{"compound": "rock-salt PbS", "system": "(001)-plane biaxial strain: +2%", "method": "r²SCAN", "volume [Å³ per atom]": 27.6, "measured": "unstrained PbS (Fm-3m): volume = 25.91 Å³/atom (150 K, diffraction)"}
{"compound": "B2NAs", "space_group": "P-4m2, #115", "system": "(001)-plane biaxial strain: -2%", "method": "GGA-PBEsol", "volume [Å³ per atom]": 9.2}
{"compound": "Pd", "system": "8 GPa", "method": "MEAM (force field)", "volume [Å³ per atom]": 14.2, "measured": "Pd (Fm-3m) at ambient pressure: volume = 14.75 Å³/atom (diffraction)"}
{"compound": "Sc3PbSe4", "space_group": "Pm-3m, #221", "method": "GGA-PBE", "volume [Å³ per atom]": 23.0}
{"compound": "LiGa", "space_group": "Fd-3m", "method": "GGA-PBEsol", "volume [Å³ per atom]": 14.6, "measured": "volume = 14.67 Å³/atom (diffraction)"}
{"compound": "AlN", "method": "PBE+D4", "volume [Å³ per atom]": 10.4, "measured": "volume = 10.43 Å³/atom (diffraction)"}
{"compound": "SrHg", "space_group": "Pm-3m, #221", "method": "GGA-PBEsol", "volume [Å³ per atom]": 30.2, "measured": "volume = 30.16 Å³/atom (diffraction)"}
{"compound": "TiTa3Al2C2", "space_group": "P3m1, #156", "method": "GGA-PBEsol", "volume [Å³ per atom]": 14.0}
{"compound": "hcp Zn", "space_group": "P63/mmc, #194", "system": "15 GPa", "method": "MACE-MPA-0 (machine-learned potential)", "remark": "doubtful: it relaxed to a cell whose proportions differ from the given one's by over 8%", "volume [Å³ per atom]": 12.7, "measured": "Zn (P63/mmc) at ambient pressure: volume = 15.21 Å³/atom (diffraction)"}
{"compound": "YRh2Ge2", "space_group": "I4/mmm", "method": "r²SCAN+rVV10", "volume [Å³ per atom]": 17.3, "measured": "volume = 17.18 Å³/atom (diffraction)"}
{"compound": "TiNbC2", "space_group": "I41/amd", "method": "GGA-PBEsol", "volume [Å³ per atom]": 10.5}
{"compound": "YAg2", "space_group": "I4/mmm, #139", "method": "GGA-PBEsol", "volume [Å³ per atom]": 20.5}